Formula; Space group; System; Method; Result; lab value
MgTlLi₂SbSe₄; P6₃mc; -; HSE06; calculated energy gap 1.07 eV; -
A15 OsMo₃; Pm3̄n; (100) surface plane, slab: large; the study of adsorption in BEEF-vdW (on RPBE's structures); "BEEF-vdW ensemble uncertainty in the N adsorption energy 0.32 eV; BEEF-vdW ensemble uncertainty in the O adsorption energy 0.18 eV; BEEF-vdW error estimate for the adsorption energy of nitrogen relative to that of oxygen 0.37 eV"; -
Hf₁₁NiO₂₄; P1̄; spin-unpolarized; r²SCAN; average volume per atom 11.4 A^3/atom; -
ordered Hf₀.₂₅Ti₀.₇₅N; P6₃/mmc; (0001) surface plane; r²SCAN; surface energy γ 2.43 J m⁻²; -
LaVO3; Pnma; -; r²SCAN; enthalpy of formation -3.29 eV atom⁻¹; -
Bi₂Ge₃O₉; P6₃/m; -; r²SCAN+rVV10; enthalpy of formation -1.70 eV atom⁻¹; -
Ru₂Cr₂La₃SrO₁₂; P1; -; r²SCANh; enthalpy of formation -2.74 eV atom⁻¹; -
As₂Te₂Se; R3̄m; -; r²SCAN+rVV10; magnetic moment per atom 0.00 Bohr magnetons per atom; -
K₃NaTe₂O₆; P3̄; -; r²SCAN+rVV10, without spin-orbit coupling, averaged at 300 K, over all directions; average effective mass of holes 7.48 m_e; -
Cr₈GaTe₁₆; P3̄m1; -; r²SCAN+rVV10; "exfoliation energy per unit area 30.0 meV/Å^2; exfoliation energy per unit area without the van der Waals term 12.4 meV/Å^2"; -
1T-hafnium disulfide; P3̄m1; -; QSGW with the vertex; "vertex-corrected QSGW band gap 2.25 eV; vertex-corrected QSGW direct band gap 3.12 eV"; band gap = 1.7 eV
IrW; P2/m; (001) surface plane; r²SCAN; surface energy γ 1.65 J m⁻²; -
tetragonal yttrium dicarbide; -; -; rev-vdW-DF2; average volume per atom 13.7 A^3/atom; volume = 13.95 Å³/atom (diffraction)
Ga₂IrCa₆; P6̄2m; (0001) surface plane; r²SCAN; surface energy γ 0.68 J m⁻²; -
Ni4GeTe7; P3m1; -; r²SCAN; enthalpy of formation -0.19 eV atom⁻¹; -
AlGaRu₂Ge; I4mm; (001) surface plane, sites: 2; RPA, on RPBE's structures; "hydrogen adsorption energy in the random phase approximation -0.27 eV; RPA adsorption energy of CO 0.08 eV; atomic hydrogen adsorption energy minus CO adsorption energy within the random-phase approximation (RPA) -0.35 eV"; -
Nb₇Sn₃O₂₀; C2/c; -; r²SCAN; average volume per atom 12.9 A^3/atom; -
PdNiMo; Pmmn; -; r²SCAN; enthalpy of formation -0.04 eV atom⁻¹; -
Ti₄N₅; P1̄; (11̄0) surface plane; r²SCAN; surface energy γ 1.28 J m⁻²; -
BeSi4O9; Aem2; -; HSE06; minimum direct CB1–CB2 splitting near the CBM (HSE06, up to 5 eV) 1.06 eV; -
Ag₃Pt; Pm3̄m; -; r²SCAN; average volume per atom 16.6 A^3/atom; -
PtSeO₃; C2/m; -; HSE06+D3; "calculated electronic band gap Eg with SOC included 2.40 eV; energy above the lowest-energy combination of other phases 67 meV atom⁻¹"; -
CoMn₃As₄; P3̄m1; -; r²SCAN; average volume per atom 16.5 A^3/atom; -
ZnPb₂SeF₄; Imm2; -; r²SCAN; incompressibility 59 GPa; -